Simulation summary

crystal & space group & system & theory & result & expt. \\
\hline
tetragonal GeIn₄P₂Te & I4̄2m & - & PET-OMAD-S+D3(BJ) (machine-learned potential) & G_Hill 21.92 GPa; Young's modulus (Voigt–Reuss–Hill average) 58.03 GPa; elastic constant C11 72.65 GPa; elastic constant C12 47.58 GPa; elastic constant C13 44.40 GPa; elastic constant C33 75.19 GPa & - \\
triclinic CF₅NS₂ & P1̄ & under 6 GPa pressure & PET-OMAD-S+D3(BJ) (machine-learned potential) & atomic volume 11.4 Å³ per atom & CF5NS2 (P-1) at ambient pressure: volume 15.72 Å³/atom (diffraction) \\
orthorhombic Mo₅Ta₃ & Imm2 & - & PET-OMat-S (machine-learned potential) & atomic volume 16.6 Å³ per atom & - \\
monoclinic B₆CrNbTa₄ & P2/m & with the lattice vectors of CrTa₄NbC₆ & PET-OMat-S (machine-learned potential) & G_Hill 178.2 GPa; Young's modulus (Voigt–Reuss–Hill average) 452.1 GPa; Poisson's ratio (Hill) 0.268; longitudinal sound speed in the polycrystalline material 6.908 km/s; transverse wave speed cT in a polycrystalline solid 3.889 km/s; ΘD (elastic) 579.9 K & - \\
D022 AlNi₃ & - & - & r²SCAN & crystal density 7.666 g/cm3; mean nearest-neighbour (NN) spacing 2.466 Å; length of lattice vector a 3.630 Å; c-axis length 6.675 Å; average Al-site bond length (12 nearest neighbors) 2.499 Å & AlNi3 (Pm-3m): density 7.5 g/cm³ \\
orthorhombic AlSe & Pnnm & - & SevenNet-l3i5 (machine-learned potential) & atomic volume 26.9 Å³ per atom & - \\
monoclinic Al₂Nb₂TaW₃ & C2 & - & GGA-PBEsol & near-Fermi-level density of states (DOS, window half-width ≈ 0.2 eV) 0.969 states/eV per atom & - \\
hexagonal Co₃SiU₂ & P6₃/mmc & under biaxial strain of +3.6% in the (0001) plane & PBEsol+SOC & near-Fermi-level density of states (DOS, window half-width ≈ 0.4 eV) 1.691 states/eV per atom; maximum local spin moment 0.466 μB; maximum absolute m_orb over all atomic sites 0.324 μB & - \\